stannite-type Cu2CoSnSe4: calculated and measured properties

Lattice thermal conductivity at 300 K
- expt.: 1.6 W/(m K) (thermal conductivity, polycrystal, 97% dense, 298 K, laser flash with Dulong-Petit heat capacity)
- calculated, DFT (r2SCAN): 7.5 W/(m K)

Mean speed of sound
- expt.: 2.226 km/s (polycrystal, 97% dense, ultrasonic)
- calculated, DFT (r2SCAN): 2.43 km/s

Debye temperature
- expt.: 236 K (stannite, ceramic, 97% dense, 300 K, from elastic constants, ultrasonic)
- calculated, DFT (r2SCAN): 256 K